Simulation summary

Cs2S (space group P63/mmc)
functional: LDA (VWN)
computed smallest direct gap: 1.938 eV

barium zirconium titanium oxide Ba2ZrTiO6 (space group Fm-3m)
functional: HSE06 hybrid DFT
computed smallest direct gap: 3.857 eV

Sb2S3, two-dimensional crystal
functional: HSE06 hybrid DFT
computed smallest direct gap: 1.375 eV

ordered Mg0.5Zn0.5O (space group R-3m)
functional: DFT (PBEsol)
computed smallest direct gap: 2.880 eV
measured: Mg0.5Zn0.5O (alloy, P63mc): band gap = 4.5 eV (film)

Ba2HfO4 (space group I4/mmm)
functional: HSE06 hybrid DFT
computed smallest direct gap: 5.058 eV

HgCd3S2Se2 (space group P3m1), on the lattice of HgZn3S2Se2
functional: WC
computed smallest direct gap: 0.406 eV

CdZn3SO3 (space group Pm), +1.5% biaxial strain in the (001) plane
functional: DFT (PBEsol)
computed smallest direct gap: 0.227 eV

Ba2SrCaTi4O12 (space group I4/mmm), +2% biaxial strain in the (110) plane
functional: DFT-LDA
computed smallest direct gap: 1.793 eV

InAlSb2 (space group P-4m2), +0.8% uniaxial strain along [001]
functional: DFT (PBEsol)
computed smallest direct gap: 0.516 eV

barium tin fluoride BaSnF6 (space group R-3)
functional: DFT (PBE)
computed smallest direct gap: 5.533 eV

wurtzite ZnSe
functional: PW91
computed smallest direct gap: 1.362 eV
measured: band gap = 2.8 eV (wurtzite, 0 K, direct)

ordered In0.25Ga0.75N (space group P3m1)
functional: GW (G0W0 from PBE)
computed smallest direct gap: 1.458 eV
measured: In0.25Ga0.75N (alloy, P63mc): band gap = 2.55 eV (film, 105 nm, 295 K, optical transmission)

cadmium platinum fluoride CdPtF6 (space group R-3), on the lattice of ZnPtF6
functional: HSEsol
computed smallest direct gap: 4.385 eV

Al5InGa2Sb2As6 (space group Pm)
functional: PBE+D4
computed smallest direct gap: 0.610 eV

ordered Ga1.5Al0.5O3 (space group Cm)
functional: DFT (PBEsol)
computed smallest direct gap: 2.400 eV
measured: Ga1.5Al0.5O3 (alloy, monoclinic beta, C2/m): band gap = 5.15 eV (film, XPS energy loss onset)

hafnium selenide HfSe2, two-dimensional crystal, +4% biaxial strain in its plane
functional: PBE+SOC
computed smallest direct gap: 1.289 eV

strontium lead hafnium oxide SrPbHf2O6 (space group P4/mmm)
functional: GW (G0W0 from PBE)
computed smallest direct gap: 3.893 eV

Cs2Na2Sb2O5 (space group Cm)
functional: DFT (PBE)
computed smallest direct gap: 2.870 eV

fergusonite YNbO4 (space group C2/c)
functional: r²SCAN+rVV10
computed smallest direct gap: 4.211 eV
measured: band gap = 4.1 eV

ScAlO3 (space group R3m), +1% uniaxial strain along [11-20]
functional: DFT (PBEsol)
computed smallest direct gap: 4.412 eV

rutile SnO2 (space group P42/mnm), at 12 GPa
functional: DFT (PBE)
computed smallest direct gap: 0.692 eV
measured: SnO2 (rutile, P42/mnm) at ambient pressure: band gap = 3.54 eV (298 K, direct)

lead hafnium oxide PbHfO3 (space group P4mm), at 4 GPa
functional: PBEsol0
computed smallest direct gap: 4.295 eV
measured: PbHfO3 (perovskite, Pbam) at ambient pressure: band gap = 3.4 eV (optical measurement)

ScBiSb2Te6, two-dimensional crystal, +1% biaxial strain in its plane
functional: r2SCAN meta-GGA
computed smallest direct gap: 1.295 eV

beta-SiC, +3% biaxial strain in the (111) plane
functional: HSE06 hybrid DFT
computed smallest direct gap: 5.434 eV
measured: unstrained SiC (3C, F-43m): smallest direct gap = 6.0 eV (298 K)

InSb3Te6, two-dimensional crystal
functional: r2SCAN meta-GGA
computed smallest direct gap: 0.862 eV

aluminum chloride AlCl3, two-dimensional crystal
functional: r²SCANh
computed smallest direct gap: 6.996 eV

indium gallium aluminum phosphide InGa3AlP5 (space group R3m), +0.75% biaxial strain in the (0001) plane
functional: HSE03
computed smallest direct gap: 1.816 eV

4H-ZnS (space group P63mc), started as P63mc (form 2)
functional: HSEsol
computed smallest direct gap: 3.285 eV
measured: band gap = 3.85 eV (4H)

wurtzite BP, +3% uniaxial strain along [11-20]
functional: HSE06 hybrid DFT
computed smallest direct gap: 3.236 eV
measured: BP (F-43m): smallest direct gap = 4.25 eV (film, photo- and electroreflectance)

HfSSe, two-dimensional crystal
functional: HSE06@PBE
computed smallest direct gap: 1.687 eV

ordered Cd0.5Hg0.5Te (space group Cm)
functional: r²SCANh
computed smallest direct gap: 0.670 eV

InSc2BN4 (space group I-4m2)
functional: DFT (PBE)
computed smallest direct gap: 0.709 eV